formula	symmetry	system	theory	remark	result	measured
NbSSe	-	bismuth incorporated on the niobium sublattice (Bi_{Nb}) in a sheet, 8.33% Bi	GFN1-xTB (tight binding)	-	average DOS within approximately ±0.4 eV of the Fermi level 0.890 states/eV per atom	-
calcite-type GaBO3	R-3c	neutral oxygen monovacancy (V_{O}), 40-atom cell, from the pure elements	PW91	doubtful: it includes the strain energy of another functional's geometry	formation energy E_f 5.73 eV	-
AlIn2GaO6	R3	-	PBEsol	doubtful: it includes the strain energy of another functional's geometry	energy of mixing ΔE_mix (reference states: In3GaO6 and Al3GaO6, both in space group R3) 19.09 meV per atom	-
WS3	P4/ncc	sheet, 1 layer	r2SCAN+D3(BJ)	-	electron affinity (EA) 4.67 eV	-
SnGeSe2	Pmc21	sheet, 1 layer	rev-vdW-DF2	-	energy of cleavage 0.51 J/m²	-
Ag3Au2Bi	R32	-	PBE	-	computed bandgap energy 0.00 eV	-
hcp Al	P63/mmc	neutral Al vacancy, 72-atom cell	PW91	doubtful	average DOS within approximately ±0.4 eV of the Fermi level 0.475 states/eV per atom	-
alpha-KHF2(100) slab	I4/mcm	14.0 Å film	LDA	doubtful: it includes the strain energy of another functional's geometry	surface energy per unit area 0.37 J/m²	-
Pb2ZrTiO6	Amm2	nitrogen incorporated on the oxygen sublattice (N_{O}) (next to 2 Zr), 16.7% N	r2SCAN	-	computed largest gap near EF 1.680 eV; computed energy gap between occupied and unoccupied states 0.000 eV	-
PtCdAl4	R-3m	-	PBEsol	-	volume per atom 18.6 A^3/atom	-
Pt8SiGe3	P4/mmm	-	PBE	-	volume per atom 16.8 A^3/atom	-
NaCl-type YS	-	-	AM05	-	B0 102 GPa	bulk modulus 93 GPa (powder, high-pressure energy-dispersive XRD)